Within hybrid DFT (HSE06), InGa2Al3Sb6 (indium gallium aluminum antimonide) [P3m1] (3 GPa) is found to have a theoretical minimum direct band gap of 0.967 eV.

NaTaAs2 (sodium tantalum arsenide) [I-42d] was studied in HSEsol, where its theoretical minimum direct band gap equals 1.390 eV.

Within mTASK, calcium pyroarsenate (Ca2As2O7) [P-1] is found to have a theoretical minimum direct band gap of 5.895 eV.

Within hybrid DFT (HSE06), Cs2AgRhCl6 [Fm-3m] is found to have a theoretical minimum direct band gap of 2.319 eV.

Within HISS, Mg2AgAlSe4 [I-42m] (+2.4% biaxial strain in the (001) plane, other dimensions held) is found to have a theoretical minimum direct band gap of 3.224 eV, an E_strained − E_unstrained of 10.21 meV/atom and a direction-averaged in-plane stress σ_ip (positive for tension) of 2.550 GPa.

zincite (zinc oxide) ([0001]–[1-100] shear strain: +6.75%) was studied in HSEsol, where its theoretical minimum direct band gap equals 2.311 eV. In experiments on unstrained ZnO (wurtzite, P63mc), the band gap is 3.37 eV (bulk).

WS2 [P63/mmc] (on the lattice of WSe2) was studied in hybrid DFT (HSE06), where its theoretical minimum direct band gap equals 1.747 eV. In experiments on unstrained WS2 (P63/mmc), the smallest direct gap is 1.97 eV (spectroscopic ellipsometry).

Within HISS, ScGa4AlP6 (scandium gallium aluminum phosphide) [P3m1] is found to have a theoretical minimum direct band gap of 2.924 eV and an orientationally averaged effective hole mass (harmonic average) of 0.360 m₀.

Sn2Pb3SeTe4 [I4mm] (3 GPa) was studied in optB86b-vdW (remark: doubtful: the gap is so narrow that the bands may be crossed or inverted), where its theoretical minimum direct band gap equals 0.051 eV.

Zn3MgSe3Te [P3m1] ((11-20) plane strained biaxially by -1%) was studied in DD-r2SCANH, where its theoretical minimum direct band gap equals 1.948 eV.

Ga2In3P4Sb [Cm] ([100]–[010] shear strain: +1.5%) was studied in r2SCANh, where its theoretical minimum direct band gap equals 1.333 eV, its E_strained − E_unstrained equals 0.537 meV/atom and its shear component of the stress tensor equals 0.460 GPa.

Within DFT-PBEsol, Ba5Au2O8 (barium gold oxide) [I4/mmm] is found to have a theoretical minimum direct band gap of 1.277 eV.

Li3BiS4 [I-42m] was studied in rev-vdW-DF2, where its theoretical minimum direct band gap equals 0.982 eV.

Mg2HgI6 (magnesium mercury iodide) [C2/m] was studied in hybrid DFT (HSE06), where its theoretical minimum direct band gap equals 2.339 eV.

Within hybrid DFT (HSE06), weberite-type TaLa3O7 (under uniaxial strain of -3% in the [010] direction, other dimensions fixed) is found to have a theoretical minimum direct band gap of 4.961 eV. Measurements on unstrained TaLa3O7 (orthorhombic weberite, Cmcm) find a band gap of 4.6 eV.

Within evGW0@PBEsol, monoclinic HfO2 [P21/c] is found to have a theoretical minimum direct band gap of 6.080 eV. When it is measured, the smallest direct gap is 5.61 eV (monoclinic, powder, 300 K, diffuse reflectance).